Task: estimate the DFT-r2SCAN result for GaRh2CaSi (I4mm) (under 5 GPa).
Answer: volume per atom 16.7 Å^3/atom

Task: estimate the MS0 result for V2LuYO8 (I-4m2).
Answer: volume per atom 13.1 Å^3/atom

Task: estimate the DFT-r2SCAN result for GaLiSeS (I212121) (remark: without LO-TO splitting).
Answer: highest Γ-point phonon frequency 361 1/cm

Q: What does MS2 give for Zn4YMg (P6/mmm)?
A: The N(E) within ~0.2 eV of EF is 0.497 states/eV per atom.

Q: What does mBEEF give for CrSeTe (P3m1)?
A: The magnetization M is 0.83 Bohr magnetons per atom.

Task: estimate the PET-OMAD-S (machine-learned potential) result for SnSr2O2SeS (Cm) (under biaxial strain of -1% in the (100) plane).
Answer: energy relative to the unstrained structure 1.374 meV per atom and average in-plane normal stress (+ tensile, − compressive) -1.123 GPa

Q: What does DFT-HSE06 give for ThTeF2 (Pmmn)?
A: The volume per atom is 19.4 Å^3/atom.

Q: What does DFT-r2SCAN give for Ag2SrS2 (P-3m1)?
A: The enthalpy of formation is -1.08 eV atom⁻¹.

Q: What does mBJ give for Al2CO (P-4m2)?
A: The hole effective mass (harmonic mean over directions) is 0.766 mₑ.

Q: What does DFT-r2SCAN give for SrHOBr (P63mc)?
A: The hole effective mass (harmonic mean over directions) is 1.380 mₑ.

Q: What does DFT-r2SCAN give for Zn3CdSe4 (P-43m)?
A: The enthalpy of formation is -0.81 eV atom⁻¹.

Task: estimate the DFT-PBEsol result for YCdRbBr5Cl (P1).
Answer: polycrystalline shear wave velocity 1.131 km s⁻¹ and elastic Debye temperature θD 114.2 K

In the lab, Ga2SeTe2 (defect zincblende with ordered vacancy planes, F-43m) shows a band gap of 1.22 eV (optical transmission and reflectance).
Q: What does DFT-r2SCAN give for Ga2SeTe2 (Imm2)?
A: The computed energy gap is 1.51 eV.

Q: What does PET-OMAD-S (machine-learned potential) give for PbCu2Mg3 (P4/mmm)?
A: The lowest optical phonon frequency at Γ (imaginary shown as negative) is 46.67 1/cm.

Q: What does DFT-HSE06 give for AuCrHf2C (P4/mmm) (under 4 GPa)?
A: The N(E) within ~0.2 eV of EF is 0.372 states/eV per atom.

Task: estimate the M06-SX result for Ge3Si (P-4m2) (under 2 GPa).
Answer: computed energy gap 0.98 eV

Q: What does DFT-r2SCAN give for ZnRh2Sc3 (P4/mmm)?
A: The volume per atom is 17.2 Å^3/atom.

Q: What does DFT-r2SCAN give for SnAg4Cu (C2/m)?
A: The N(E) within ~0.2 eV of EF is 0.259 states/eV per atom.

Q: What does DFT-r2SCAN give for cristobalite-like boron phosphate (under 12 GPa)?
A: The volume strain εV is -14.41 %.

Q: What does DFT-PBEsol give for Cs2SeI4 (I4/mmm) (under biaxial strain of -2.4% in the (001) plane)?
A: The computed Eg (direct) is 1.531 eV.

Q: What does DFT-r2SCAN give for ZnLa2Ca (P4/mmm)?
A: The volume per atom is 34.0 Å^3/atom.

Q: What does WC give for CuTiZr2 (P42/mmc)?
A: The N(E) within ~0.2 eV of EF is 1.326 states/eV per atom.

Q: What does rev-vdW-DF2 give for WHfGe2Si2 (P4mm) (at the lattice parameters of NbWGe2Si2)?
A: The N(E) within ~0.2 eV of EF is 0.296 states/eV per atom.

Task: estimate the HSEsol+SOC result for Mg2SiSe4 (I-42m).
Answer: computed energy gap 3.55 eV

Task: estimate the DFT-r2SCAN result for Ge2Sn4Se5Te (P3m1) (under biaxial strain of -1.5% in the (11-20) plane) (remark: without LO-TO splitting).
Answer: highest Γ-point phonon frequency 181 1/cm

Q: What does WC give for NiAg (R-3m)?
A: The computed energy gap is 0.00 eV.

Q: What does BEEF-vdW give for Ga2OsTi (F-43m) (at the lattice parameters of TiOsAl2)?
A: The computed energy gap is 0.00 eV.

Task: estimate the DFT-PBEsol result for MnPd2PtO6 (Cmmm) (-0.75% biaxial strain in the (001) plane) (remark: without LO-TO splitting).
Answer: highest Γ-point phonon frequency 728 1/cm

Task: estimate the DFT-PBEsol result for WLuN3 (P21/m).
Answer: bulk modulus K 86 GPa

Q: What does DFT-PBEsol give for GaAlIn2O4 (C2)?
A: The enthalpy of formation is -1.61 eV atom⁻¹.

Task: estimate the DFT-r2SCAN result for CuMnCa3O5 (Imm2).
Answer: magnetization M 0.40 Bohr magnetons per atom

Q: What does DFT-HSE06 give for ZnAg2SiTe4 (I-4)?
A: The computed energy gap is 1.56 eV.